* Tb2MgGe2 in P4/mbm: r²SCAN bulk modulus B 79 GPa
* Mo₂O₅ in C2/c: r2SCAN+U bulk modulus B 127 GPa
* Sc₃MgB₈ in P6/mmm: r²SCAN bulk modulus B 182 GPa
* CuHgCdInS₄ in I4̄: r2SCAN+rVV10 bulk modulus B 69 GPa
* TlCu₃O₂ in P3̄m1: r2SCAN+U bulk modulus B 24 GPa
* CrVO₂(OH)₂ in C2/m: r2SCAN+rVV10 bulk modulus B 128 GPa
* KLiNb₂Se₄ in P3̄m1: r2SCAN+rVV10 bulk modulus B 71 GPa
* Cs2RbAg2GaS4 in P21/c: r2SCAN+rVV10 bulk modulus B 22 GPa
* Ti₂TaRe₃ in Cmmm: r²SCAN bulk modulus B 260 GPa
* Ca₆La₆ScGa₆Al₆Hf₆SbO₄₈ in P1: r²SCAN bulk modulus B 137 GPa
* Y₂ScCu₁₅ in P6/mmm: r²SCAN bulk modulus B 127 GPa
* Rb3Ca2VMo2O12 in C2/c: r²SCAN bulk modulus B 38 GPa
* Hg₃As₄O₈ in P2₁/c: r2SCAN+rVV10 bulk modulus B 16 GPa
* Na₂LiMgB₆C₆ in P312: r²SCAN bulk modulus B 141 GPa
* Pt2InTe3 in P-3m1: r2SCAN+rVV10 bulk modulus B 56 GPa
* triclinic CaGe₂O₅: r2SCAN+rVV10 bulk modulus B 143 GPa
* Sc₄C₃ in I4̄3d: r²SCAN bulk modulus B 118 GPa; vs measured: bulk modulus 157 GPa
* TlMnO₂ in P1̄: r²SCAN bulk modulus B 28 GPa
* Na₄Cu₂TiGeO₈ in P1̄: r2SCAN+U bulk modulus B 116 GPa
* Li₂PdH₄ in Cmce: r²SCAN bulk modulus B 49 GPa
* MgRu₂Ir₃ in Pmn2₁: r²SCAN bulk modulus B 282 GPa
* HgCdSn₂P₄ in I4̄: r2SCAN+rVV10 bulk modulus B 68 GPa
* Li₂MgB₄H in R3̄m: r²SCAN bulk modulus B 95 GPa
* rhombohedral CuFeO₂: r2SCAN+U bulk modulus B 159 GPa; vs measured: bulk modulus 156 GPa (3-layer polytype, powder, high-pressure XRD to 10 GPa)